First-principles data

Sc2CH2 (space group P-3m1) by r2SCAN+rVV10 → volume per atom 10.7 Å^3/atom
Hf2GeO6 (space group C2/c) by GGA-PBE → volume per atom 11.2 Å^3/atom
K3AsO4 (space group I-43m) by HSE → volume per atom 18.0 Å^3/atom; vs experiment: K3AsO4 (Cccm): volume 15.93 Å³/atom (diffraction)
MoO3 (space group P21/m) by r2SCAN+rVV10 → volume per atom 13.6 Å^3/atom; vs experiment: MoO3 (Pnma): volume 12.69 Å³/atom (diffraction)